Calculated properties

AgMg₄Pd₃ (space group R3̄m, rhombohedral)
functional: r2SCAN
shear modulus μ: 31.5 GPa
Young modulus: 85.0 GPa
ν: 0.35
mass density: 6.69 g/cm³
bulk modulus under hydrostatic loading: 94.3 GPa
universal anisotropy factor A_U: 3.3

AlCoFeO₄ (space group P4₁22, tetragonal)
functional: r2SCAN+U
shear modulus μ: 85.3 GPa
Young modulus: 223 GPa
ν: 0.31
mass density: 4.82 g/cm³
bulk modulus under hydrostatic loading: 196 GPa
universal anisotropy factor A_U: 0.75

Ca₅Ga₂Zn (space group I4/mcm, tetragonal)
functional: r2SCAN
shear modulus μ: 15.8 GPa
Young modulus: 40.3 GPa
ν: 0.28
mass density: 2.85 g/cm³
bulk modulus under hydrostatic loading: 30.1 GPa
universal anisotropy factor A_U: 1.2

Ag₃C₂O₆ (space group P1̄, triclinic)
functional: r2SCAN+rVV10
shear modulus μ: 13.3 GPa
Young modulus: 36.2 GPa
ν: 0.37
mass density: 5.32 g/cm³
bulk modulus under hydrostatic loading: 32.5 GPa
universal anisotropy factor A_U: 9.2

AgLa₄Ni (space group P2₁/m, monoclinic)
functional: r2SCAN
shear modulus μ: 14.1 GPa
Young modulus: 37.0 GPa
ν: 0.31
mass density: 6.60 g/cm³
bulk modulus under hydrostatic loading: 31.7 GPa
universal anisotropy factor A_U: 0.63

Ca₂Ga₂Ru (space group Immm, orthorhombic)
functional: r2SCAN
shear modulus μ: 26.5 GPa
Young modulus: 68.6 GPa
ν: 0.30
mass density: 4.84 g/cm³
bulk modulus under hydrostatic loading: 55.8 GPa
universal anisotropy factor A_U: 4.0

Ni₆VZn (space group P4/mmm, tetragonal)
functional: r2SCAN
shear modulus μ: 99.8 GPa
Young modulus: 260 GPa
ν: 0.30
mass density: 8.94 g/cm³
bulk modulus under hydrostatic loading: 217 GPa
universal anisotropy factor A_U: 1.0

La₁₀O₃Sn₄ (space group I4/mmm, tetragonal)
functional: r2SCAN
shear modulus μ: 32.0 GPa
Young modulus: 83.2 GPa
ν: 0.30
mass density: 6.80 g/cm³
bulk modulus under hydrostatic loading: 68.4 GPa
universal anisotropy factor A_U: 0.20

Ca₅F₂N₄Nb (space group Amm2, orthorhombic)
functional: r2SCAN
shear modulus μ: 34.0 GPa
Young modulus: 88.1 GPa
ν: 0.29
mass density: 3.32 g/cm³
bulk modulus under hydrostatic loading: 70.9 GPa
universal anisotropy factor A_U: 0.79

Al₃Au₂La (space group P6/mmm, hexagonal)
functional: r2SCAN
shear modulus μ: 53.9 GPa
Young modulus: 138 GPa
ν: 0.28
mass density: 8.63 g/cm³
bulk modulus under hydrostatic loading: 106 GPa
universal anisotropy factor A_U: 0.07

Sm-type Y
functional: r2SCAN
shear modulus μ: 27.6 GPa
Young modulus: 67.6 GPa
ν: 0.23
mass density: 4.41 g/cm³
bulk modulus under hydrostatic loading: 41.1 GPa
universal anisotropy factor A_U: 0.24
measured: Y (P63/mmc): Poisson's ratio 0.24 (polycrystal, 298 K), bulk modulus 41.17 GPa (single crystal, ultrasonic pulse-echo elastic constants of Smith and Gjevre); Y (hcp, P63/mmc): Young's modulus 63.5 GPa (298 K), density 4.47 g/cm³ (293 K); Y (α, P63/mmc): shear modulus 25.5 GPa

Ag₂HfIn (space group Fm3̄m, cubic)
functional: r2SCAN
shear modulus μ: 27.0 GPa
Young modulus: 75.4 GPa
ν: 0.40
mass density: 11.1 g/cm³
bulk modulus under hydrostatic loading: 120 GPa
universal anisotropy factor A_U: 14

Mn₂NbO₂₄P₆Ti₃ (space group R3, rhombohedral)
functional: r2SCAN+U
shear modulus μ: 51.7 GPa
Young modulus: 137 GPa
ν: 0.33
mass density: 3.31 g/cm³
bulk modulus under hydrostatic loading: 130 GPa
universal anisotropy factor A_U: 0.14

La11V4O26 (space group P-1)
functional: r2SCAN+U
shear modulus μ: 40.6 GPa
Young modulus: 106 GPa
ν: 0.31
mass density: 5.43 g/cm³
bulk modulus under hydrostatic loading: 91.8 GPa
universal anisotropy factor A_U: 0.33

GaS₈Ti₂V₂ (space group Imm2, orthorhombic)
functional: r2SCAN
shear modulus μ: 41.1 GPa
Young modulus: 103 GPa
ν: 0.26
mass density: 3.56 g/cm³
bulk modulus under hydrostatic loading: 70.6 GPa
universal anisotropy factor A_U: 0.15

C13H8Cl2O (space group C2/c)
functional: r2SCAN+rVV10
shear modulus μ: 6.5 GPa
Young modulus: 16.7 GPa
ν: 0.29
mass density: 1.60 g/cm³
bulk modulus under hydrostatic loading: 12.2 GPa
universal anisotropy factor A_U: 1.5

Hf₃O₈Sr₂ (space group C2/m, monoclinic)
functional: r2SCAN
shear modulus μ: 51.2 GPa
Young modulus: 134 GPa
ν: 0.31
mass density: 7.07 g/cm³
bulk modulus under hydrostatic loading: 115 GPa
universal anisotropy factor A_U: 0.73

HoMo6S8 (space group R-3)
functional: r2SCAN
shear modulus μ: 47.4 GPa
Young modulus: 122 GPa
ν: 0.29
mass density: 6.10 g/cm³
bulk modulus under hydrostatic loading: 92.2 GPa
universal anisotropy factor A_U: 1.3

AlBaIn₃ (space group I4mm, tetragonal)
functional: r2SCAN
shear modulus μ: 24.7 GPa
Young modulus: 62.3 GPa
ν: 0.26
mass density: 5.96 g/cm³
bulk modulus under hydrostatic loading: 43.9 GPa
universal anisotropy factor A_U: 0.23

AuS₂Ta (space group P6₃/mmc, hexagonal)
functional: r2SCAN
shear modulus μ: 52.3 GPa
Young modulus: 137 GPa
ν: 0.31
mass density: 9.89 g/cm³
bulk modulus under hydrostatic loading: 112 GPa
universal anisotropy factor A_U: 1.9

BaCrO₆Se (space group C2, monoclinic)
functional: r2SCAN
shear modulus μ: 42.2 GPa
Young modulus: 112 GPa
ν: 0.33
mass density: 4.89 g/cm³
bulk modulus under hydrostatic loading: 104 GPa
universal anisotropy factor A_U: 2.4

CaIrO₆Zr (space group P3̄1c, trigonal)
functional: r2SCAN
shear modulus μ: 49.4 GPa
Young modulus: 128 GPa
ν: 0.30
mass density: 5.77 g/cm³
bulk modulus under hydrostatic loading: 92.6 GPa
universal anisotropy factor A_U: 0.78

Ni₄SiSnSr₂ (space group P3̄m1, trigonal)
functional: r2SCAN
shear modulus μ: 33.3 GPa
Young modulus: 87.0 GPa
ν: 0.31
mass density: 5.78 g/cm³
bulk modulus under hydrostatic loading: 71.5 GPa
universal anisotropy factor A_U: 2.2

AlCuPt (space group C2/m, monoclinic)
functional: r2SCAN
shear modulus μ: 51.8 GPa
Young modulus: 142 GPa
ν: 0.37
mass density: 11.7 g/cm³
bulk modulus under hydrostatic loading: 181 GPa
universal anisotropy factor A_U: 3.2

TiMnGa2 (space group P4/mmm)
functional: r2SCAN
shear modulus μ: 73.2 GPa
Young modulus: 178 GPa
ν: 0.22
mass density: 6.75 g/cm³
bulk modulus under hydrostatic loading: 105 GPa
universal anisotropy factor A_U: 0.32

O₉P₂Ti₂ (space group C2/m, monoclinic)
functional: r2SCAN
shear modulus μ: 63.9 GPa
Young modulus: 159 GPa
ν: 0.25
mass density: 3.36 g/cm³
bulk modulus under hydrostatic loading: 86.9 GPa
universal anisotropy factor A_U: 1.3

Al₃IrZr₂ (space group R3̄m, rhombohedral)
functional: r2SCAN
shear modulus μ: 99.2 GPa
Young modulus: 245 GPa
ν: 0.24
mass density: 7.41 g/cm³
bulk modulus under hydrostatic loading: 155 GPa
universal anisotropy factor A_U: 0.02

MoRu₅Si₄ (space group P4/mmm, tetragonal)
functional: r2SCAN
shear modulus μ: 123 GPa
Young modulus: 324 GPa
ν: 0.31
mass density: 9.28 g/cm³
bulk modulus under hydrostatic loading: 286 GPa
universal anisotropy factor A_U: 0.55

AlPd₄SnY₂ (space group P3̄m1, trigonal)
functional: r2SCAN
shear modulus μ: 38.8 GPa
Young modulus: 105 GPa
ν: 0.35
mass density: 7.98 g/cm³
bulk modulus under hydrostatic loading: 113 GPa
universal anisotropy factor A_U: 0.11

SrNiSn2 (space group Cmcm)
functional: r2SCAN
shear modulus μ: 32.2 GPa
Young modulus: 82.6 GPa
ν: 0.28
mass density: 6.54 g/cm³
bulk modulus under hydrostatic loading: 63.0 GPa
universal anisotropy factor A_U: 0.31

Ba₁₀Bi₃Sb₃ (space group P6̄2m, hexagonal)
functional: r2SCAN+rVV10
shear modulus μ: 15.1 GPa
Young modulus: 38.4 GPa
ν: 0.27
mass density: 5.68 g/cm³
bulk modulus under hydrostatic loading: 26.1 GPa
universal anisotropy factor A_U: 1.0

O₆Si₂SrV (space group C2/c, monoclinic)
functional: r2SCAN+U
shear modulus μ: 67.3 GPa
Young modulus: 171 GPa
ν: 0.27
mass density: 4.07 g/cm³
bulk modulus under hydrostatic loading: 122 GPa
universal anisotropy factor A_U: 0.58